SiO2 (space group C2) by MACE-MPA-0+D3(BJ) (machine-learned potential) -> V/N 17.2 Å³ per atom [lab value: SiO2 (P3121): volume = 12.56 Å³/atom (diffraction)]
chalcopyrite magnesium silicon nitride by DFT (PBEsol) -> formation energy -1.25 eV/atom
face-centered cubic iridium by DFT (LDA) -> electronic DOS in a window of about ±0.2 eV centered on the Fermi energy 0.870 states/eV per atom, ⟨v_F⟩ 8.262 10⁵ m/s, Hill shear modulus 239.8 GPa, Young's modulus (Voigt–Reuss–Hill average) 599.8 GPa, c11 636.3 GPa, c12 282.9 GPa [lab value: shear modulus = 210 GPa (fcc, 293 K), Young's modulus = 520 GPa (291 K), C11 = 580 GPa (single crystal, 300 K), C12 = 242 GPa (single crystal, 300 K)]
TaSi3C4 (space group P3m1) by GFN1-xTB (tight binding) -> electronic DOS in a window of about ±0.2 eV centered on the Fermi energy 0.455 states/eV per atom, Hill shear modulus 77.31 GPa, Young's modulus (Voigt–Reuss–Hill average) 202.7 GPa, c11 306.6 GPa, c12 127.1 GPa, c13 93.22 GPa
LaScNb₂O₈ (space group #82), uniaxially strained by -3% along [001] by DFT (PBE) -> hole conductivity effective mass (directional harmonic mean) 1.685 m0
WTiSeTe₃ (space group #156), at a pressure of 3 GPa by hybrid DFT (HSE06) (remark: doubtful: the gap is so narrow that the bands may be crossed or inverted) -> calculated direct gap E_g,dir 0.791 eV
Sc5Al2N7 (space group R-3m) by PET-OMAD-S+D3(BJ) (machine-learned potential) -> V/N 10.1 Å³ per atom
MoGeSi (space group #107), (001) in-plane biaxial strain of +1.6% by RPBE (remark: doubtful: the average over energy may be far from the value at the Fermi level itself, and can even change the other way) -> electronic DOS in a window of about ±0.2 eV centered on the Fermi energy 0.137 states/eV per atom
Li₃In₂Bi₂ (space group #12) by DFT (r2SCAN) (remark: doubtful: it includes the strain energy of another functional's geometry) -> formation energy -0.22 eV/atom
sulfur (space group #154) by DFT (PBEsol) -> Hill shear modulus 6.81 GPa, Young's modulus (Voigt–Reuss–Hill average) 17.09 GPa, c11 6.93 GPa, c12 2.58 GPa, c13 7.04 GPa [lab value: S (Fddd): Young's modulus = 19.5 GPa; S (orthorhombic, Fddd): shear modulus = 5.3 GPa (single crystal, 298 K, isotropic average)]
BaFe₂HfO₆ (space group #123) by DFT (r2SCAN) -> net spin moment 0.80 μB per atom
Al₄Br₇ (space group #166) by DFT (LDA) -> hole conductivity effective mass (directional harmonic mean) 2.130 m0
WMoS₂Te₂ (space group #156), (0001) in-plane biaxial strain of -0.75% by PBE0@PBE -> calculated direct gap E_g,dir 2.572 eV
NbSi₅C₆ (space group #156), (0001) in-plane biaxial strain of +1.6% by DFT (PBEsol) -> V/N 11.3 Å³ per atom
SrHfSb₂Te₂ (space group #99), -2.25% biaxial (100) strain at constant perpendicular cell length by DFT (PBEsol) -> lowest zone-centre optic mode frequency (negative when imaginary) 51.57 1/cm
TiMoS₄ (space group #187) by rev-vdW-DF2 -> V/N 18.3 Å³ per atom